Simulation summary

Task: estimate the BEEF-vdW result for AlBa2O4 (I4/mmm, No. 139).
Answer: density of electronic states g(E) within roughly 0.2 eV on either side of the Fermi level 1.109 states/eV per atom, shear modulus (VRH average) 40.46 GPa, Hill Young's modulus EH 104.7 GPa, elastic stiffness c11 133.0 GPa, elastic stiffness c12 64.16 GPa and elastic stiffness c13 58.75 GPa

Q: What does GGA-PBEsol give for NbCsI5Cl (P1, No. 1) (remark: doubtful)?
A: The hole conductivity effective mass (directional harmonic mean) is 0.624 mₑ.

Task: estimate the optPBE-vdW result for Ag4Ni (Immm, No. 71).
Answer: formation enthalpy 0.13 eV/atom

Q: What does PET-OMat-S (machine-learned potential) give for Eu2Pt6Si (C2/m)?
A: The B0 is 140 GPa.

Q: What does PET-OMat-S (machine-learned potential) give for Ag8Pb (I4/mmm)?
A: The formation enthalpy is 0.03 eV/atom.

Task: estimate the WC result for NiCaO2 (P4/mmm, No. 123).
Answer: formation enthalpy -1.90 eV/atom

Task: estimate the r²SCAN result for Li2Ge4O9 (Pca2_1, No. 29).
Answer: formation enthalpy -1.93 eV/atom

Q: What does HSE give for GaVS2 (R-3m, No. 166)?
A: The theoretical electronic band gap is 0.00 eV.

Measurements on unstrained TaP (I41md) find a band gap of 0 eV (metallic, no gap).
Task: estimate the DFT-LDA result for TaP (Cmcm, No. 63) ((001) biaxial strain, ε = -1%).
Answer: theoretical electronic band gap 0.00 eV

Q: What does AM05 give for Pd4PtFe3 (Pmmm, No. 47) (in the unit cell of Fe3PtNi4)?
A: The density of electronic states g(E) within roughly 0.2 eV on either side of the Fermi level is 0.804 states/eV per atom, the spin polarisation of the electronic states near the Fermi level is -35.89 % and the maximum spin magnetic moment on a single atom is 2.825 μ_B.

Q: What does PET-OMat-S (machine-learned potential) give for AlCr5 (C2/m, No. 12) (remark: without LO-TO splitting)?
A: The highest phonon wavenumber at q = 0 (without LO–TO splitting) is 396 cm⁻¹.

Task: estimate the PBEsol+D3(BJ) result for Zn3SnS2Se2 (Cmm2, No. 35) (remark: doubtful: it relaxed to a cell whose proportions differ from the given one's by over 8%).
Answer: polycrystalline transverse sound velocity 1.891 km s⁻¹ and Debye temperature ΘD from the average sound velocity 227.5 K

Task: estimate the HSE result for PtPd2ZrSi4 (Pm, No. 6) (remark: doubtful: it includes the strain energy of another functional's geometry).
Answer: formation enthalpy -0.61 eV/atom

Experiment gives C4H12Si (Pnma) a = 13.131, b = 8.198, c = 6.329 Å (single crystal, 100 K, single-crystal X-ray diffraction, on the paper's own axes).
Task: estimate the HSE06+D3 result for C4H12Si (Pnma).
Answer: cell parameter a 12.80 Å, length of lattice vector b 7.996 Å, unit-cell parameter c 6.186 Å, density 0.926 g/cm^3, mean NN distance 1.138 Å and smallest first-neighbour distance of carbon 1.092 Å

Task: estimate the GGA-PBEsol result for VSn2Al3Ca3O14 (P321, No. 150).
Answer: atomic volume 12.3 Å3/atom

Q: What does DFT-LDA give for Ge4SSe2Te (Pm)?
A: The electron effective mass m* is 0.26 mₑ.

Q: What does r²SCAN give for Pb4CdSe3Te2 (Cm, No. 8)?
A: The density is 7.885 g/cm^3, the mean NN distance is 3.032 Å, the cell parameter a is 14.59 Å, the length of lattice vector b is 4.398 Å, the unit-cell parameter c is 10.79 Å and the conventional-cell β is 119.3 deg.

In the lab, Pd3Mn (I4/mmm) shows a volume of 14.83 Å³/atom (diffraction).
Q: What does r²SCAN give for D023 Pd3Mn?
A: The atomic volume is 15.0 Å3/atom.

Q: What does r2SCAN+rVV10 give for WVO4 (Pmc2_1, No. 26) (in the unit cell of TiVO4)?
A: The density of electronic states g(E) within roughly 0.4 eV on either side of the Fermi level is 0.287 states/eV per atom, the spin polarisation of the electronic states near the Fermi level is 30.71 % and the maximum spin magnetic moment on a single atom is 1.508 μ_B.

Q: What does DFT-LDA give for Sn4GeSi3 (Cm, No. 8) ((001) biaxial strain, ε = +1.6%)?
A: The density of electronic states g(E) within roughly 0.2 eV on either side of the Fermi level is 0.074 states/eV per atom.

Q: What does GGA-PBEsol give for Zr3Pd2Ni2Bi2Sb2 (Pm)?
A: The atomic volume is 20.3 Å3/atom.

Q: What does HSE give for Ag2GeS3 (Cmc2_1, No. 36) (under uniaxial strain of -1.2% in the [010] direction)?
A: The largest Ag–ligand distance in the first coordination shell is 2.613 Å and the mean transverse strain ε_trans is 0.446 %.

Q: What does GGA-PBEsol give for Al3Ir7 (C2/m, No. 12)?
A: The atomic volume is 13.8 Å3/atom.

Task: estimate the PET-MAD-S 1.6 (machine-learned potential) result for PbCuSeF (P4/nmm, No. 129).
Answer: atomic volume 18.5 Å3/atom